* ZnMgO2 [P3m1], +1.5% biaxial strain in the (0001) plane: WC calculated lowest direct band-gap energy E_dir 1.621 eV [experiment: ZnMgO2 (alloy, P63mc): band gap 4.5 eV (film)]
* HgCdSe2 [P-4m2], -4.5% biaxial strain in the (001) plane: Stillinger-Weber (force field) lowest zone-center optical phonon frequency (negative if imaginary) 82.12 1/cm
* InBNP [P3m1]: r²SCAN+D3(BJ)-ATM G_Hill 80.10 GPa, E_VRH 201.9 GPa, C11 259.4 GPa, C12 70.79 GPa, C13 57.43 GPa, C33 388.4 GPa
* K2Sn2PSb [P3m1]: rev-vdW-DF2 ΘD (elastic) 204.6 K
* Fe3Ir2Co3Ga2 [P4mm]: RPBE (remark: doubtful: it includes the strain energy of another functional's geometry) enthalpy of formation -0.18 eV atom⁻¹
* magnesium germanium nitride (MgGeN2) [R3m], at 10 GPa: DFT (r2SCAN) calculated E_gap 0.87 eV [experiment: MgGeN2 (Pna21): band gap 4.28 eV (film, optical transmittance)]
* C15 CaAl2 [Fd-3m], at 2 GPa: vdW-DF-cx DOS near EF (about ±0.2 eV) 0.466 states/eV per atom
* Ru3VZr2Si3 [Amm2]: PET-OMat-S (machine-learned potential) volume 15.3 Å3/atom
* Pb5C3Ge2 [P3m1]: PET-MAD-S 1.6 (machine-learned potential) (remark: without LO-TO splitting) highest phonon wavenumber at q = 0 (without LO–TO splitting) 486 1/cm
* lead hafnate (PbHfO3) [P4mm]: DFT (r2SCAN) (remark: doubtful: it includes the strain energy of another functional's geometry) energy relative to the Pm-3m phase -30.99 meV per atom
* HfNbC2 [P4/mmm]: DFT (PBEsol) enthalpy of formation -0.84 eV atom⁻¹
* antimony tribromide (SbBr3) [C2/m], -2.4% uniaxial strain along [100]: PET-MAD-S 1.6+D3(BJ) (machine-learned potential) volume 33.0 Å3/atom [experiment: unstrained SbBr3 (P212121): volume 34.39 Å³/atom (diffraction)]
* AlInCu2O4 [P-3m1], on the lattice of Cu2GaAlO4: DFT (PBE) static dielectric constant κ 9.1
* MgCdTe2 [P3m1]: DFT (PBEsol) lowest zone-center optical phonon frequency (negative if imaginary) 30.90 1/cm
* Ge3SiO8 [P2/m], -1.6% uniaxial strain along [001]: GLLB-SC calculated lowest direct band-gap energy E_dir 3.858 eV
* Pb2TiSnO6 [Pmm2]: DFT (PBEsol) calculated E_gap 2.15 eV
* GaCu [P4/mmm]: DFT (r2SCAN) DOS near EF (about ±0.2 eV) 0.307 states/eV per atom
* Cr2WVN2 [P4mm], on the lattice of NbWCr2N2: DFT (LDA) (remark: doubtful) DOS near EF (about ±0.2 eV) 0.524 states/eV per atom
* AlTlSb2 [P-4m2]: MACE-MPA-0+D3(BJ) (machine-learned potential) volume 32.6 Å3/atom
* Ta2NbN3 [P-6m2], +1.6% uniaxial strain along [1-100]: DFT (PBE) unit-cell parameter a 2.987 Å, length of lattice vector c 8.667 Å, density 12.45 g cm⁻³, average nearest-neighbor distance 2.234 Å, shortest N–neighbor distance in the first coordination shell 2.231 Å, longest N–X distance (X = first-shell neighbor) 2.258 Å
* 3R-molybdenum disulfide, at 2 GPa: PET-OMat-S+D3(BJ) (machine-learned potential) lowest zone-center optical phonon frequency (negative if imaginary) 287.1 1/cm
* Mn6FePtN2 [P4/mmm]: DFT (PBE) (remark: doubtful) volume 11.4 Å3/atom
* K2ClI [P4/mmm], at 1 GPa: HSE06@PBE calculated E_gap 4.31 eV
* Sn3Y [Fm-3m], on the lattice of YCd3: SevenNet-0 (machine-learned potential) C11 77.92 GPa, C12 106.3 GPa, C44 9.21 GPa